First-principles data

| Compound | Space group | Case | Theory | Remark | Result | measured |
|---|---|---|---|---|---|---|
| KLaHf2O6 | Fm-3m, No. 225 | - | MACE-MPA-0 (machine-learned potential) | - | energy per atom referenced to the Amm2 structure 88.39 meV per atom | - |
| BaNiGa2 | Cmcm, No. 63 | under +1.12% shear between [001] and [010] | DFT-PBEsol | - | electronic density of states near the Fermi level (within about 0.2 eV) 0.598 states/eV per atom; ΔE vs. the undeformed cell 0.193 meV per atom; shear stress τ 0.265 GPa | - |
| C10H4N4S4 | P2_1/c, No. 14 | under an applied pressure of 4 GPa | r²SCAN+D3(BJ) | doubtful | orientationally averaged effective hole mass (harmonic average) 0.803 m_e | - |
| Ir2ZnAl | P4_2/mmc, No. 131 | - | DFT-r2SCAN | - | enthalpy of formation -0.68 eV atom⁻¹ | - |
| L12 VRh3 | - | - | DFT (LDA) | - | mean atomic volume 13.0 Å3/atom | volume 13.55 Å³/atom (diffraction) |
| C9H9ClO3 | P2_1, No. 4 | under an applied pressure of 2 GPa | rVV10 | doubtful: two programs disagree under rVV10 | orientationally averaged effective hole mass (harmonic average) 2.087 m_e | - |
| Mg4Hg3S6Se | R3m, No. 160 | - | DFT-HSE06 | - | computed band gap E_g 1.52 eV | - |
| HfTiSn2Se2Te6 | P1, No. 1 | - | r²SCAN+D3(BJ) | - | enthalpy of formation -0.57 eV atom⁻¹ | - |
| PdPt3In4 | Im-3m, No. 229 | uniaxial strain ε = -0.75% along [110] | BLYP | - | electronic density of states near the Fermi level (within about 0.2 eV) 0.368 states/eV per atom | - |
| Nb2RuIrO8 | Imm2 | +1.5% biaxial strain in the (001) plane, other dimensions held | TPSS | - | computed band gap E_g 0.00 eV | - |
| BaSrSc4O8 | F-43m, No. 216 | - | DFT-r2SCAN | - | enthalpy of formation -3.57 eV atom⁻¹ | - |
| yttrium diboride | P6/mmm, No. 191 | constrained to the NpB2 lattice | PET-OMat-S (machine-learned potential) | - | shear modulus (VRH average) 156.5 GPa; VRH-averaged elastic modulus E 371.8 GPa; elastic constant C11 420.0 GPa; elastic constant C12 118.6 GPa; elastic constant C13 92.53 GPa; elastic constant C33 351.1 GPa | - |